Computed values

Zr3C2 [P63/mmc], 4 GPa; DFT (LDA); volume: 14.7 Å³ per atom
GaAl2P3 [P3m1], -2.4% biaxial strain in the (0001) plane; DFT (LDA) (remark: without LO-TO splitting); highest zone-center phonon frequency: 463 cm⁻¹
Ag2Co [P-3m1]; PBE+D2 (remark: not the ground state); density of states within about 0.2 eV of the Fermi level: 0.891 states/eV per atom; mean Fermi velocity: 3.771 10⁵ m/s; spin polarisation near the Fermi level: -68.91 %; largest spin moment on one atom: 1.834 μB
InSe [Pnnm]; DFT-PBEsol; bulk modulus: 33 GPa [observed: InSe (3-layer polytype, R3m): bulk modulus = 35 GPa (ultrasonic measurement)]